* hafnium platinum sulfide HfPtS4 (No. 10), +0.75% biaxial strain parallel to (100): PBE+D3(BJ) E(ε) − E(0) 0.891 meV atom⁻¹, average in-plane stress (tensile positive) 1.080 GPa
* hafnium silicate (No. 20), at the lattice parameters of GeSiO4: PBEsol calculated band gap 4.82 eV [experimental value: unstrained HfSiO4 (amorphous): band gap = 6.0 eV]
* Mo-Ag compound MoAg (No. 65): RPBE DOS near EF (about ±0.2 eV) 0.740 states/eV per atom, Fermi velocity averaged over the Fermi surface 5.304 10⁵ m/s
* SnW3Se5Te3 (No. 6): vdW-DF2 calculated band gap 0.00 eV
* FeRhPtAl (Pmmm), at 1.5 GPa: PBEsol DOS near EF (about ±0.2 eV) 0.821 states/eV per atom, Fermi velocity averaged over the Fermi surface 2.849 10⁵ m/s, spin polarization around the Fermi energy -68.86 %, highest spin moment of any atom 2.979 Bohr magnetons
* tungsten titanium oxide WTiO4 (No. 65), [001] axis strained uniaxially by -2.4%: PET-OMat-S (machine-learned potential) (remark: doubtful: it relaxed to a cell whose proportions differ from the given one's by over 8%) E(ε) − E(0) 4.033 meV atom⁻¹, σ_uniaxial (tensile > 0) -4.857 GPa
* ZrSi2N4 (No. 160), +1.2% biaxial strain parallel to (0001): PET-OMat-S (machine-learned potential) E(ε) − E(0) 4.264 meV atom⁻¹, average in-plane stress (tensile positive) 5.232 GPa
* ordered Ga0.5Al0.5P (No. 115): PBEsol cell volume per atom 20.3 Å³ per atom
* chalcopyrite cadmium tin phosphide (No. 122): PET-OMAD-S (machine-learned potential) G_VRH 30.23 GPa, Young's modulus (Voigt–Reuss–Hill average) 77.76 GPa, elastic tensor component C11 86.38 GPa, elastic tensor component C12 46.96 GPa, elastic tensor component C13 47.99 GPa, elastic tensor component C33 87.15 GPa
* niobium zirconium molybdenum silicide NbZrMo2Si8 (No. 38): MACE-MPA-0 (machine-learned potential) (remark: doubtful: it relaxed to a cell whose proportions differ from the given one's by over 8%) G_VRH 58.17 GPa, Young's modulus (Voigt–Reuss–Hill average) 156.9 GPa, Hill-averaged Poisson ratio 0.348, speed of sound (longitudinal, polycrystalline) 6.705 km s⁻¹, speed of sound (shear waves, polycrystal) 3.235 km s⁻¹, Debye temperature (elastic) 439.4 K
* Zr2CN (No. 47): PBE cell volume per atom 12.6 Å³ per atom
* Cd-Sr-Hg compound CdSrHg2 (No. 225): PBEsol lowest optical-branch frequency at the BZ center (negative for an imaginary mode) 60.54 1/cm
* Tl3GeF7 (P4/mbm): PBE+rVV10L calculated band gap 3.49 eV
* cobalt triantimonide (No. 204): PBE (remark: without LO-TO splitting) maximum zone-center phonon frequency (no LO-TO splitting) 258 1/cm [experimental value: highest zone-centre phonon = 275 cm⁻¹ (skutterudite, highest infrared-active F_u mode, far-infrared spectroscopy)]
* Mg-Tl-Cd compound Mg2TlCd (No. 216): r²SCAN (remark: doubtful) Fermi velocity averaged over the Fermi surface 12.24 10⁵ m/s
* PbSi2C3 (No. 44), [010] axis strained uniaxially by +1.6%: PBE calculated band gap 0.64 eV
* Pt-Ni-Cu compound PtNiCu2 (No. 12): EAM (force field) (remark: without LO-TO splitting) maximum zone-center phonon frequency (no LO-TO splitting) 285 1/cm
* Ge2PbC3 (No. 156): r²SCAN+D3(BJ) ΔHf 0.91 eV per atom
* ordered Hg0.25Zn0.75S (No. 156), +1.5% biaxial strain parallel to (0001): LDA hole effective mass mh* harmonically averaged over directions 0.351 m_0
* c-boron phosphide, +2.25% (001) biaxial strain, out-of-plane dimension fixed: GFN1-xTB (tight binding) lowest optical-branch frequency at the BZ center (negative for an imaginary mode) 744.5 1/cm
* ordered GaAs0.75P0.25 (No. 8), -3% (001) biaxial strain, out-of-plane dimension fixed: HSE06@PBE calculated lowest direct bandgap 1.560 eV [experimental value: GaAs0.75P0.25 (alloy, F-43m): band gap = 1.72 eV (film, photoluminescence)]
* titanium orthosilicate (No. 216), strained +3.6% in shear between [110] and [001]: PET-MAD-S 1.6 (machine-learned potential) lowest optical-branch frequency at the BZ center (negative for an imaginary mode) -53.82 1/cm
* Ca2PI (R-3m), +2.4% uniaxial strain along [11-20], other dimensions held: PBE (remark: doubtful) CBM effective mass 0.50 m_0
* GeSSe (P3m1): PBE+D3(BJ) theoretical density 4.888 g/cm³, average distance from each atom to its closest neighbor 2.480 Å, unit-cell parameter a 3.507 Å, unit-cell parameter c 5.858 Å, mean distance d_avg of the 6 nearest atoms from the Ge site 2.495 Å [experimental value: GeSSe (β): density = 3.6 g/cm³ (after shock compression)]
* ordered GaTe0.25Se0.5S0.25 (No. 156), +3% biaxial strain parallel to (0001): PBE+D3(BJ) calculated lowest direct bandgap 0.290 eV
* In5B2Sb7 (R3m): MACE-MPA-0 (machine-learned potential) (remark: without LO-TO splitting) maximum zone-center phonon frequency (no LO-TO splitting) 470 1/cm
* Rb4PtPdF12 (R-3m): PBE cell volume per atom 19.1 Å³ per atom
* ordered Mg0.5Cd0.5SnO2 (No. 6): PBE ΔHf -1.45 eV per atom
* 3C-gallium phosphide: PBEsol Hill-averaged Poisson ratio 0.240, Vickers hardness (empirical model) 8.036 GPa, speed of sound (longitudinal, polycrystalline) 6.114 km s⁻¹, speed of sound (shear waves, polycrystal) 3.576 km s⁻¹, Debye temperature (elastic) 434.3 K [experimental value: Poisson's ratio = 0.31 (single crystal), Knoop hardness = 9.45 GPa (25 g load, varies by ±1550 MPa with indenter orientation), longitudinal speed of sound = 6.3 km/s, transverse speed of sound = 3.75 km/s, Debye temperature = 460 K (zincblende, 0 K)]
* sodium cobalt lead oxide NaCoPbO4 (No. 63): PBE+U ΔHf -1.40 eV per atom
* Ga3N2As (No. 44), strained +6.75% in shear between [100] and [010]: PBE average distance from each atom to its closest neighbor 2.061 Å, d_min(As–first shell) 2.381 Å, distance from As to its farthest first-shell neighbor 2.432 Å
* normal spinel magnesium orthostannate: PBE (remark: without LO-TO splitting) maximum zone-center phonon frequency (no LO-TO splitting) 677 1/cm